henmilite Ca2Cu[B(OH)4]2(OH)4 (P-1): calculated and measured properties

Volume
- calculated, r2SCAN meta-GGA: 8.23 Å³/atom
- measured: 8.40 Å³/atom (298 K, diffraction)